First-principles data

PBEsol gives GaCuRhTi (space group No. 216) a volume per atom of 13.6 Å3/atom.

PBEsol gives CsRbLi2BrCl3 (space group Cm) a volume per atom of 28.7 Å3/atom.

vdW-DF-cx predicts that Al2InN3 (space group No. 44) has a volume per atom of 12.0 Å3/atom.

r2SCAN predicts that CrB-type nickel monoboride (uniaxial [010] strain of -3%) has a volume per atom of 7.8 Å3/atom. In experiments on unstrained NiB (Cmcm), the volume is 8.02 Å³/atom (diffraction).

HISS predicts that ordered V3Mo0.5W1.5 (space group No. 38) has a volume per atom of 13.9 Å3/atom.

PET-OMat-S (machine-learned potential) predicts that ZnCo2Nb (space group No. 225) has a volume per atom of 13.0 Å3/atom.

PBEsol gives GaAl2N2As (space group I-4m2) a volume per atom of 14.1 Å3/atom.

PBEsol gives RhRuZrZn (space group No. 216) a volume per atom of 15.0 Å3/atom.